TiAl(101) covered by Cr3C(010) was studied in r2SCAN+rVV10, where its work of interfacial separation equals 4.99 J m-2, its smallest cross-interface atomic separation equals 2.42 Å and its contact potential across the interface equals -0.04 eV.

Fm-3m NbN(100) on Pnma Sb2S3(100) was studied in r2SCAN+rVV10 with HSE06 band edges (remark: this method failed a lab check: a barrier's change between two metals on one substrate), where its n-type Schottky barrier height equals 0.15 eV and its p-type Schottky barrier height equals 1.64 eV.

I-4 Zr3Te(110) on Fm-3m MnSe(100) was studied in r2SCAN+rVV10 (remark: this method failed a lab check: work of separation), where its work of interfacial separation equals 2.24 J m-2.

a BaTiO3/LaGaO3 heterostructure, pseudomorphic on SrTiO3(001) was studied in a dielectric-dependent hybrid with spin–orbit coupling (remark: this method failed a lab check: barrier for electrons), where its ΔEc (LaGaO3 relative to BaTiO3) equals 2.249 eV.

Within HSE06 with spin–orbit coupling, a GaAs/ZnSeTe (Te content 18.75%) heterostructure, pseudomorphic on GaAs(110) is found to have a ΔEv (GaAs relative to ZnSe0.8125Te0.1875) of 0.565 eV, a theoretical energy gap of GaAs of 1.304 eV and a theoretical energy gap of ZnSe0.8125Te0.1875 of 2.020 eV.

Within r2SCAN+rVV10, Sb(0001) covered by VNi3(112) is found to have a work of interfacial separation of 1.90 J m-2, a smallest cross-interface atomic separation of 2.51 Å and a contact potential across the interface of 0.88 eV.

Within r2SCAN+rVV10, Lu2O3(110) covered by Be(10-11) is found to have a smallest cross-interface atomic separation of 1.54 Å and an interface dipole potential step ΔV of 3.01 eV.

Within r2SCAN+rVV10, P21/c La2SiO5(100) on Im-3m Ta(100) (remark: this method missed its lab check) is found to have a static dielectric constant κ of the film's parent bulk crystal perpendicular to the interface of 13.4 and a surface-normal component of the film material's bulk electronic dielectric tensor of 3.68.

Within r2SCAN+rVV10, a W(110)/baddeleyite-structured ZrO2(111) stack (remark: this method failed a lab check: a work of adhesion's change between two substrates) is found to have a work of separation (WoS) of 1.80 J m-2, a Wad (capped at 2γ_metal) of 1.80 J m-2 and a contact angle θ of 123 °.

BaAl2O4(0001) covered by HgIn(11-20) was studied in r2SCAN+rVV10, where its smallest cross-interface atomic separation equals 2.15 Å and its interface dipole potential step ΔV equals 2.27 eV.

Within r2SCAN with HSE06 band edges, ZrH in contact with ZnO(0001) (remark: this method failed its lab check) is found to have an n-type Schottky barrier height of 0.06 eV and a p-type Schottky barrier height of 2.43 eV.

rhombohedral LAO (space group R-3c) was studied in r2SCAN (remark: a coarse k-mesh leaves it low), where its optical relative permittivity ε_opt equals 4.4. In the lab, it shows an electronic permittivity of 4.51 (perovskite, single crystal, FTIR reflectivity with factorized TO-LO fit).